Q: What does PBE+D3 give for trigonal dilithium hexafluorozirconate?
A: The cell length a is 4.996 angstrom and the lattice constant c is 4.665 angstrom.
In experiments on Li2ZrF6 (P-31m), a = 4.97, c = 4.66 Å.

Task: estimate the HSE06 result for Laves phase CsBi2 (Fd-3m).
Answer: cell length a 9.758 angstrom
Experimentally, it has a = 9.746 Å (C15).

Task: estimate the HSE06+D3 result for CeRu2Si2 (I4/mmm).
Answer: cell length a 4.155 angstrom and lattice constant c 9.546 angstrom
In the lab, it shows a = 4.197, c = 9.797 Å (body-centred tetragonal ThCr2Si2 type, diffraction).

Task: estimate the RPBE result for C15 GdFe2 (Fd-3m).
Answer: cell length a 7.426 angstrom
As measured, it has a = 7.393 Å (powder, energy-dispersive XRD at zero pressure).

Task: estimate the r²SCAN+rVV10 result for chalcopyrite copper aluminium ditelluride.
Answer: cell length a 6.014 angstrom and lattice constant c 11.955 angstrom
As measured, it has a = 5.976, c = 11.8 Å (chalcopyrite, 298 K).

Q: What does BEEF-vdW give for CsGdHgSe3 (Cmcm)?
A: The cell length a is 4.388 angstrom, the lattice parameter b is 16.449 angstrom and the lattice constant c is 11.358 angstrom.
In experiments on it, a = 4.276, b = 15.877, c = 11.114 Å (153 K, diffraction, on the paper's own axes).

Q: What does r²SCAN0 give for vacancy-ordered double perovskite rubidium hexabromostannate(IV)?
A: The cell length a is 10.729 angstrom.
Experiment gives Rb2SnBr6 (Fm-3m) a = 10.6 Å (J1_1 (K2PtCl6 type), diffraction).

Q: What does vdW-DF2 give for NbPt3 (P21/m)?
A: The cell length a is 5.080 angstrom, the lattice parameter b is 5.766 angstrom, the lattice constant c is 9.681 angstrom and the crystallographic angle β is 100.67 deg.
Experimentally, NbPt3 (P21/m) has b = 5.537 Å (on the paper's own axes).

Task: estimate the RPBE result for ytterbium dialuminide (YbAl2) (Fd-3m).
Answer: cell length a 7.963 angstrom
When it is measured, a = 7.88 Å (MgCu2 type (C15)).

Q: What does revTPSS give for orthorhombic ZnSiN2 (Pna21)?
A: The cell length a is 5.244 angstrom, the lattice parameter b is 6.279 angstrom and the lattice constant c is 5.042 angstrom.
Experiment gives it a = 5.246, b = 6.28, c = 5.022 Å (powder XRD, on the paper's own axes).

Task: estimate the MS2 result for rock-salt manganous oxide.
Answer: cell length a 4.408 angstrom
As measured, it has a = 4.426 Å (rock salt, 298 K, X-ray diffraction).

Task: estimate the r²SCANh result for NaAsS2 (P21/c).
Answer: cell length a 5.856 angstrom, lattice parameter b 11.523 angstrom, lattice constant c 5.597 angstrom and crystallographic angle β 90.74 deg